{"compound": "elemental iron (111)", "space_group": "Fm-3m", "system": "9.8 Å film", "method": "DFT-LDA", "remark": "doubtful: it includes the strain energy of another functional's geometry", "surface energy [J/m²]": 3.3, "measured": "Fe (bcc, Im-3m): mean surface energy 2.1 J/m²"}
{"compound": "Ga2AlAsSb2", "space_group": "Imm2", "method": "HSE06@PBE", "calculated band-gap energy [eV]": 0.8}
{"compound": "RuNi", "system": "(101) film, about 8 Å thick ({111} on the underlying cubic axes), with Cu for the outermost Ni", "method": "PBE+SOC", "workfunction [eV]": 4.9}
{"compound": "GeSi2", "space_group": "P3m1", "system": "neutral missing Ge atom (v_Ge) (next to 4 Ge), 36-atom cell, Ge-rich", "method": "MACE-MPA-0 (machine-learned potential)", "ΔE_f [eV]": 1.8}
{"compound": "TiMoC2 (11-20)", "space_group": "R-3m", "system": "7.6 Å film", "method": "DFT (PBEsol)", "surface energy [J/m²]": 3.3}
{"compound": "NbW (010)", "space_group": "Cmmm", "system": "11.4 Å film", "method": "DFT (r2SCAN)", "workfunction [eV]": 4.6}
{"compound": "Hf2ZrSi3N8", "space_group": "P1", "method": "DFT (PBE)", "reciprocal of the direction-averaged inverse hole effective mass [m_e]": 1.599}
{"compound": "MgCdS2", "space_group": "P3m1", "system": "P substituting for S (next to 1 Cd and 3 Mg), 1 in 18", "method": "DFT (r2SCAN)", "substitutional energy [eV]": 3.4}
{"compound": "GeSiO4 (100)", "space_group": "C2/m", "system": "8.7 Å film", "method": "DFT (r2SCAN)", "surface energy [J/m²]": 1.9}
{"compound": "TiMoN2", "space_group": "P3m1", "system": "neutral missing Mo atom (v_Mo) (site 1 of 2), 32-atom cell", "method": "DFT (PBE)", "remark": "doubtful", "M_tot per cell [Bohr magnetons]": 0.003, "largest atomic spin magnetic moment [Bohr magnetons]": 0.001}
{"compound": "BiSb", "space_group": "R3m", "system": "(11-20) surface, 9.0 Å film", "method": "DFT (PBE)", "average nearest-neighbor distance ⟨d_NN⟩ [angstrom]": 3.012, "geometric slab thickness excluding atomic radii [angstrom]": 7.114, "minimum interatomic distance [angstrom]": 3.005}
{"compound": "B3 titanium(IV) carbide", "system": "B incorporated on the C sublattice (B_C), 1 in 16", "method": "PW91", "remark": "doubtful", "M_tot per cell [Bohr magnetons]": 0.324, "largest atomic spin magnetic moment [Bohr magnetons]": 0.125}
{"compound": "MnSe", "space_group": "R-3m", "system": "Te substituting for Se, 1 in 14", "method": "DFT (PBEsol)", "M_tot per cell [Bohr magnetons]": 0.000, "largest atomic spin magnetic moment [Bohr magnetons]": 3.974}
{"compound": "SnSi3", "space_group": "C2/m", "method": "DFT-LDA", "Debye temperature Θ_D from the average sound velocity [K]": 438.9}
{"compound": "Zn2SSe (11-20)", "space_group": "R3m", "system": "7.8 Å film", "method": "hybrid DFT (HSE06)", "electron affinity χ [eV]": 3.2}
{"compound": "PtNiGe2 (100)", "space_group": "Pmn2_1", "system": "5.5 Å film", "method": "DFT (PBE)", "surface energy [J/m²]": 1.2}
{"compound": "Mo2Ga5", "space_group": "P4/mbm", "method": "DFT (PBE)", "unit-cell parameter a [angstrom]": 9.132, "lattice parameter c [angstrom]": 2.738, "mass density [g/cm³]": 7.864, "average nearest-neighbor distance ⟨d_NN⟩ [angstrom]": 2.701, "minimum interatomic distance [angstrom]": 2.691}
{"compound": "Mg3ZnO4", "space_group": "R-3m", "system": "neutral missing Mg atom (v_Mg) (site 1 of 2), 32-atom cell", "method": "DFT (PBE)", "M_tot per cell [Bohr magnetons]": 0.080, "largest atomic spin magnetic moment [Bohr magnetons]": 0.013}
{"compound": "Mn4Co3NiAl4Si4", "space_group": "P-43m", "method": "DFT (r2SCAN)", "formation energy from the elements [eV atom⁻¹]": -0.3}
{"compound": "AlGa3Se2S2", "system": "sheet", "method": "CHGNet 0.3.0 (machine-learned potential)", "enthalpy of mixing from the two-dimensional end members Al2SeS and Ga2SeS of the same structure type [meV/atom]": 8.587}
{"compound": "HfZrC2", "space_group": "R-3m", "system": "Mo incorporated on the Zr sublattice (Mo_Zr), under +1% of biaxial strain in the (0001) plane ({111} on the underlying cubic axes), 1 in 8", "method": "AM05", "remark": "doubtful: it includes the strain energy of another functional's geometry", "substitutional energy [eV]": 2.0}
{"compound": "tetragonal barium metatitanate", "method": "DFT (PBE)", "mean electronic dielectric constant ε_∞": 5.826, "polarization-averaged long-wavelength refractive index": 2.414, "measured": "electronic permittivity 5.3 (tetragonal perovskite, single crystal, ellipsometry), refractive index 2.39 (single crystal, wavelength not explicitly stated)"}
{"compound": "Cu2Sb", "space_group": "P4/nmm", "system": "(001) surface, 12.3 Å film", "method": "DFT (PBE)", "workfunction [eV]": 4.5}
{"compound": "boron nitride", "system": "C incorporated on the N sublattice (C_N) in a sheet, 11.1% C", "method": "HSE06@PBE", "electron affinity χ [eV]": 4.4}